Calculated properties

According to MACE-MPA-0 (machine-learned potential), a neutral N-site vacancy (VN) (site 2 of 4) in α-Si3N4 (28-atom cell, Si-rich) has a ΔE_f of 2.67 eV. According to PBEsol, a substitutional Hg impurity at the Al site (HgAl) (site 1 of 4) in Nb3Al5 [No. 47] (1 in 20) has an energy of substitution of 0.79 eV. According to PBE, B3 MgSe has a mean atomic volume of 26.9 Å^3/atom. At the LAK level, SnSiO4 [P21] (remark: doubtful: it includes the strain energy of another functional's geometry) shows a formation enthalpy of -2.33 eV/atom. According to r²SCAN+D3(BJ), a substitutional Sb impurity at the Te site (SbTe) (site 1 of 4) in ZrGeTe4 [No. 36] (1 in 24) has a theoretical widest band gap in the vicinity of the Fermi level of 0.370 eV and a theoretical HOMO-LUMO energy gap ΔE_HL of 0.000 eV. In experiments on undoped ZrGeTe4 (Cmc21), the band gap is 0.5 eV (photoresponse onset). At the PBE+D3(BJ) level, a substitutional Bi impurity at the Se site (BiSe) (site 3 of 3) in ordered NbSe1.5Te0.5 [No. 156] (16.7% Bi) shows a unit-cell parameter a of 3.460 Å, a c-axis lattice parameter of 12.87 Å, a ⟨d⟩ from the doped site to its 3 NNs of 3.074 Å and a change in cell volume per atom of 2.517 %. According to LDA, a slab cut parallel to the (001) plane of NiSi (about 8 Å thick) has a N(E) within ~0.2 eV of E_F of 0.528 states/eV per atom. According to PET-OMat-S (machine-learned potential), a (010)-oriented ordered W0.5Mo0.5 surface [No. 74] (8.9 Å film) has a surface formation energy of 3.00 J/m2. At the PBE level, a substitutional Ga impurity at the Si site (GaSi) (3-fold site) in Si2CGe [No. 156] (1 in 18) shows a N(E) within ~0.4 eV of E_F of 0.167 states/eV per atom. At the LDA level, Bi2Sb2Se3Te3 [No. 12] (remark: doubtful: it includes the strain energy of another functional's geometry) shows an enthalpy of mixing ΔH_mix from the C2/m end members Sb4Se3Te3 and Bi4Se3Te3 of -3.551 meV/atom. At the LDA level, a neutral Ga-site vacancy (VGa) (site 2 of 2) in ordered In0.6Ga0.4As [No. 8] (30-atom cell, from the pure elements) (remark: doubtful: it includes the strain energy of another functional's geometry) shows a ΔE_f of 3.68 eV. At the PBEsol level, a slab cut parallel to the (10-10) plane of PtTe2 (about 14 Å thick) shows a unit-cell parameter a of 4.037 Å, a length of lattice vector b of 5.121 Å, an average nearest-neighbor distance of 2.651 Å and a thickness between the outermost atoms of 12.55 Å. According to PBEsol, Ti4Co4Sb3As [No. 215] has a formation enthalpy of -0.74 eV/atom. According to r²SCAN, a (101)-oriented Th2Al surface [No. 140] (9.0 Å film) has an average nearest-neighbor distance of 3.061 Å, a z_max − z_min of the slab's atomic positions of 7.357 Å and a shortest interatomic distance of 2.838 Å. According to PBEsol, a (100)-oriented ordered Cd0.6Hg0.4Se surface [No. 119] (6.5 Å film) has an average nearest-neighbor distance of 2.599 Å, a z_max − z_min of the slab's atomic positions of 4.753 Å and a shortest interatomic distance of 2.580 Å. According to PBEsol, a neutral interstitial F atom (F_i) in rock-salt ScAs [No. 225] (32-atom cell) has a largest displacement magnitude among host-lattice atoms of 0.262 Å.